We ran r2SCAN on ScAl3N4 in R3m (on the lattice of GaAl3N4) and found that its nearest-neighbor distance averaged over all atoms is 1.867 Å and its average distance from the Sc site to its 4 nearest neighbors is 2.006 Å.
We ran r2SCAN on magnesium tantalum oxide (Mg₂Ta₃O₈) in C2/m, No. 12 (remark: doubtful: a missing or small moment may come from starting with too little spin, or none) and found that its density of electronic states g(E) within roughly 0.4 eV on either side of the Fermi level is 0.226 states/eV per atom.
When indium tungsten oxide (In₆WO₁₂) in R-3, No. 148 (+3.6% shear strain between [1-100] and [0001]) is calculated with PBEsol, the effective mass of electrons is 0.24 m₀.
When the La-Au-Pb compound LaAu₄Pb₃ in P4/mmm, No. 123 is calculated with HSE06, the volume per atom is 26 Å³ per atom.
When Al in P6/mmm is calculated with PBEsol, the volume per atom is 17 Å³ per atom. In experiments on Al (Fm-3m), the volume is 16.41 Å³/atom (diffraction).
When ZnSe in P42/mnm (+1.5% biaxial strain in the (100) plane, other dimensions held) is calculated with r2SCAN, the effective mass of electrons is 0.13 m₀. Experimentally, unstrained ZnSe (phase not stated) has an electron mass of 0.17 m_e (300 K, zincblende and wurtzite not distinguished).
When the Ni-In compound Ni₂In₃ in P-3m1, No. 164 (-2.4% uniaxial strain along [0001]) is calculated with PBEsol, the volume per atom is 17 Å³ per atom. Measurements on unstrained Ni2In3 (P-3m1) find a volume of 17.65 Å³/atom (diffraction).
When the Ti-Pt compound TiPt₇ in P-6m2, No. 187 is calculated with EAM (force field), the isotropic shear modulus μ (Hill approximation) is 54.64 GPa, the E_Hill is 152.6 GPa, the stiffness matrix element C11 is 350.7 GPa, the stiffness matrix element C12 is 224.6 GPa, the stiffness matrix element C13 is 181.6 GPa and the stiffness matrix element C33 is 340.2 GPa.
We ran PBEsol on VPd3 in P63/mmc (-0.75% biaxial strain in the (0001) plane) and found that its volume per atom is 14 Å³ per atom. Experiment gives unstrained VPd3 (I4/mmm) a volume of 14.34 Å³/atom (diffraction).
When V₂Si₂O₇ in Fd-3m, No. 227 is calculated with optB88-vdW, the maximum local spin moment is 1.896 Bohr magnetons.
When lithium manganese carbide (LiMn₃C) in Pm-3m, No. 221 is calculated with SevenNet-l3i5 (machine-learned potential), the volume per atom is 12 Å³ per atom.
We ran SevenNet-l3i5 (machine-learned potential) on Sn2Ge3Si3 in Amm2 and found that its incompressibility is 58 GPa.
When NbMnCdZnO₆ in P1, No. 1 (no spin) is calculated with PBEsol, the total energy relative to the ferromagnetically initialized calculation is 987.5 meV per Mn atom.
When CdHfN2 in I41/amd is calculated with HSEsol, the effective mass of electrons is 0.23 m₀.
When SnBr2I2 in C2/c is calculated with HSE06+D3(BJ), the theoretical E_g^dir is 3.121 eV.
We ran MACE-MPA-0 (machine-learned potential) on barium lead aluminum sulfide (BaPbAl₄S₈) in P422, No. 89 (-1.5% biaxial strain in the (100) plane) and found that its strain energy is 2.989 meV per atom and its mean biaxial stress (tension positive) is -1.306 GPa.
When In₃PSb₂ in P4/mmm, No. 123 is calculated with LAK, the density of electronic states g(E) within roughly 0.2 eV on either side of the Fermi level is 0.488 states/eV per atom.
We ran GAM on vanadium selenide (V₅Se₄) in I4/m, No. 87 (on the lattice of Ta5Se4) (remark: doubtful: this method may have relaxed the cell to another structure than the given one) and found that its density of electronic states g(E) within roughly 0.2 eV on either side of the Fermi level is 0.994 states/eV per atom.
We ran vdW-DF3-opt1 on strontium platinum germanide (SrPtGe₂) in R-3m, No. 166 and found that its volume per atom is 21 Å³ per atom.
When the Mg-Pd-Al compound Mg₂PdAl in P4/mmm, No. 123 is calculated with SevenNet-0 (machine-learned potential) (remark: without LO-TO splitting), the highest phonon wavenumber at q = 0 (without LO–TO splitting) is 309 cm^-1.
When Sc3Ga2N5 in I-4m2 (-3.6% biaxial strain in the (001) plane, other dimensions held) is calculated with r2SCAN, the effective mass of electrons is 0.85 m₀.
When Zn₃Mg₃S₅Se in P1, No. 1 (+2.4% uniaxial strain along [100]) is calculated with PET-OMAD-S (machine-learned potential), the strain energy is 2.296 meV per atom and the uniaxial stress (tension positive) is 1.476 GPa.
When MgPd2Ag in F-43m is calculated with PBEsol, the lowest Γ-point phonon frequency excluding acoustic modes (imaginary reported as negative) is 120.3 cm^-1.
When TaNb3As2P2 in Cm is calculated with PET-MAD-S 1.6 (machine-learned potential), the formation enthalpy is -0.9 eV per atom.